Sc2ZrAg3 (P4/mmm) was studied in MACE-MPA-0 (machine-learned potential), where its shear modulus (Hill average) equals 26.19 GPa, its Young's modulus (Hill average) equals 70.55 GPa, its elastic constant C11 equals 91.90 GPa, its elastic constant C12 equals 66.31 GPa, its elastic constant C13 equals 70.43 GPa and its elastic constant C33 equals 94.85 GPa. ordered Cs2CdSn0.5Si0.5 (Amm2) was studied in DFT (PBEsol) (remark: without LO-TO splitting), where its top optical phonon equals 284 cm-1. Within HSE12s, TaNiSi (F-43m) (remark: without LO-TO splitting) is found to have a top optical phonon of 314 cm-1. spinel CdIn2O4 (Fd-3m) (+0.5% uniaxial strain along [001]) was studied in hybrid DFT (HSE06), where its volume equals 13.9 Å³/atom. Experiment gives unstrained CdIn2O4 (Fd-3m) a volume of 13.75 Å³/atom (diffraction). CsCl-type RhIn (Pm-3m) (-3% biaxial strain parallel to (001), zero out-of-plane strain) was studied in SevenNet-0 (machine-learned potential), where its energy relative to the unstrained cell equals 34.76 meV/atom and its mean in-plane stress, positive in tension equals -11.84 GPa. Within G0W0+BSE, ordered In0.5Ga1.5O3 (Cm) is found to have a refractive index at 589 nm with excitons of 1.942. ordered LiI0.25Cl0.25Br0.5 (I-4) was studied in DFT (PBEsol), where its transverse speed of sound in a polycrystal equals 1.465 km/s and its elastic Debye temperature equals 168.0 K. K2MgSiTe4 (I-4) was studied in DFT (PBEsol) (remark: doubtful), where its hole mass (harmonic mean over directions) equals 0.859 m_e. Cs2AgRhCl6 (P-3m1) was studied in optB88-vdW, where its volume equals 28.4 Å³/atom. LiHfCu4 (F-43m) was studied in DFT (PBEsol), where its calculated band gap equals 0.00 eV. Within HISS, Fe2PtPd (P4/mmm) (under biaxial strain of +0.8% in the (001) plane) (remark: doubtful: it relaxed to a cell whose proportions differ from the given one's by over 8%) is found to have a net moment of 1.88 μB/atom. Within DFT (r2SCAN), cobalt distannide (I4/mcm) (+1.5% uniaxial strain parallel to [110]) is found to have a mean transverse strain of -0.337 %. Na3Ag3Sb2 (R-3m) (+2% axial strain along [0001] at fixed cross-section) was studied in hybrid DFT (HSE06) (remark: without LO-TO splitting), where its top optical phonon equals 211 cm-1. Within DFT (r2SCAN), Cu2PbGe3As6 (P1) is found to have a mean distance from Pb to its 4 nearest neighbours of 2.712 Å. Within MACE-MPA-0 (machine-learned potential), K2SbBr5 (C2) is found to have an energy of formation of -1.36 eV/atom. Li2BaMg2Ge2 (R-3m) was studied in DFT (PBEsol) (remark: doubtful), where its phonon-limited resistivity at 300 K equals 71.8 μΩ cm.